Calculated properties

PBEsol gives BaSrTiSeS3 (P21) a highest zone-centre vibration of the computed cell of 466.4 cm⁻¹.

r2SCAN predicts that AlGaIn2Sc8 (Imm2, no. 44) has a mean distance from Ga to its 11 nearest neighbours of 3.106 Å.

PBEsol gives BaSrMg (F-43m) (remark: doubtful: two programs disagree under PBEsol) an electron-phonon coupling constant λ of 0.473.

In experiments on unstrained SiC (24-layer polytype, R3m), the volume is 10.37 Å³/atom (diffraction). TPSS predicts that monoclinic silicon carbide (SiC) (#12) ([100] axis strained uniaxially by -1.2%) has a volume of 10.8 Å³ per atom.